| crystal | space group | case | functional | result | observed |
|---|---|---|---|---|---|
| sodium niobate | R3m | - | PBE0@PBE | calculated smallest direct gap 5.949 eV | NaNbO3 (Pbcm): smallest direct gap 4.45 eV (295 K, spectroscopic ellipsometry) |
| ordered PbSe<sub>0.5</sub>S<sub>0.5</sub> | P4/mmm | uniaxial [001] strain of +0.8% | WC | calculated smallest direct gap 0.377 eV | unstrained PbSe0.5S0.5 (alloy, Fm-3m): band gap 0.33 eV (300 K) |
| BN | P-6m2 | +1% biaxial strain in the (0001) plane | GFN1-xTB (tight binding) | calculated smallest direct gap 3.893 eV | BN (hexagonal layered, P63/mmc): smallest direct gap 6.36 eV (film, 300 K, photocurrent excitation spectroscopy) |
| lanthanum arsenate | I4<sub>1</sub>/amd | - | PET-OMat-S+D3(BJ) (machine-learned potential) | lowest optical phonon at the zone centre (negative if imaginary) 86.55 cm⁻¹ | - |